At the PET-OMAD-S (machine-learned potential) level, tetragonal BaAgCuAs2 (No. 119) shows an enthalpy of formation of -0.47 eV atom⁻¹. According to r2SCAN, tetragonal NaInSnO4 (No. 82) (fixed NaInGeO4 cell) (remark: without LO-TO splitting) has a maximum zone-center phonon frequency (no LO-TO splitting) of 740 cm-1. At the PET-OMat-S (machine-learned potential) level, trigonal YLu2Cd3 (No. 164) shows a bulk elastic modulus of 58 GPa. According to PBEsol, orthorhombic Ra3BaO4 (No. 65) has an enthalpy of formation of -2.41 eV atom⁻¹. According to LDA, cubic Hf2C (No. 227) has an average DOS within approximately ±0.4 eV of the Fermi level of 0.392 states/eV per atom. According to PET-OMAD-S (machine-learned potential), tetragonal ZnHfN2 (No. 141) has a lowest zone-center optical phonon frequency (negative if imaginary) of -95.04 cm-1. According to HSE06+D3(BJ), downeyite (SeO2) (biaxial ε_∥ = -2%, (001) plane) has a theoretical electronic band gap of 5.12 eV. According to PBEsol, trigonal In4P3As (No. 156) (+2.4% [0001] uniaxial strain, lateral dimensions fixed) (remark: doubtful: the gap is so narrow that the bands may be crossed or inverted) has a theoretical electronic band gap of 0.06 eV. At the r2SCAN+rVV10 level, CdSc3O (Pm-3m) shows a mean atomic volume of 17.3 Å³/atom. At the HSE06 level, triclinic Ag2Hg2P2Se3S5 (No. 1) (remark: doubtful: it includes the strain energy of another functional's geometry) shows a formation energy referenced to the Pc phases of AgHgPS4 and AgHgPSe4 of 1.263 meV/atom. At the r2SCAN+rVV10 level, rock salt PbSe (biaxial ε_∥ = +0.5%, (110) plane) shows an E(ε) − E(0) of 0.450 meV/atom and a ⟨σ_∥⟩ (tension positive) of 0.497 GPa. According to Stillinger-Weber (force field), rhombohedral HgZn4SSe4 (No. 160) has a lowest zone-center optical phonon frequency (negative if imaginary) of 36.41 cm-1. According to AM05, ZrNiSi (P63mc) has a theoretical electronic band gap of 0.00 eV. According to HSE06, monoclinic BaBi (No. 12) has a theoretical electronic band gap of 0.00 eV. At the BLYP level, wurtzite BN (+2.4% [1-100] uniaxial strain, lateral dimensions fixed) shows an E(ε) − E(0) of 9.609 meV/atom and a uniaxial tensile stress (negative in compression) of 19.87 GPa. According to HSE06, tetragonal CaLaRu2Sn2 (No. 99) (under biaxial strain of +4.5% in the (001) plane, other dimensions fixed) has a lowest zone-center optical phonon frequency (negative if imaginary) of 72.30 cm-1. At the r2SCAN level, monoclinic GaAl3Sb4 (No. 8) shows a mean atomic volume of 29.4 Å³/atom. According to PBEsol, hexagonal Mg3ZnO4 (No. 187) (pressure: 1.5 GPa) has a lowest zone-center optical phonon frequency (negative if imaginary) of 150.2 cm-1, an average κ_L at 300 K of 31.11 W m⁻¹ K⁻¹, a lattice thermal conductivity perpendicular to the c axis at 300 K of 27.58 W m⁻¹ K⁻¹, a κ_ph ∥ c at 300 K of 38.16 W m⁻¹ K⁻¹ and an average lattice thermal conductivity of the isotopically pure crystal at 300 K of 32.41 W m⁻¹ K⁻¹. According to PBEsol, CrB-type VB has an average DOS within approximately ±0.2 eV of the Fermi level of 0.304 states/eV per atom, a Fermi-surface average of v_F of 4.035 10⁵ m/s, a direction-averaged Drude plasma frequency of 4.156 eV and a direction-averaged resistivity scaling figure of merit (ρ_0λ) of 12.88 10⁻¹⁶ Ω m². According to vdW-DF-cx, monoclinic PdGeTe4 (No. 10) has an average DOS within approximately ±0.2 eV of the Fermi level of 0.590 states/eV per atom. According to r2SCAN, trigonal SrMg2N2 (No. 164) (+0.75% axial strain in the [1-100] direction) has an a-axis lattice constant of 3.629 Å, a lattice parameter c of 6.338 Å, a ρ of 3.790 g cm⁻³, a mean NN distance of 2.278 Å, a minimum distance from N to its nearest neighbors of 2.162 Å and a longest N bond length in the first coordination shell of 2.212 Å. As measured, unstrained SrMg2N2 (P-3m1) has a = 3.622, c = 6.359 Å. At the r2SCAN level, tetragonal Y4N3 (No. 139) shows a mean atomic volume of 17.0 Å³/atom. According to r2SCAN, orthorhombic WCo (No. 51) has an enthalpy of formation of 0.21 eV atom⁻¹. According to LAK, tetragonal TaNbW6 (No. 123) has an enthalpy of formation of -0.05 eV atom⁻¹.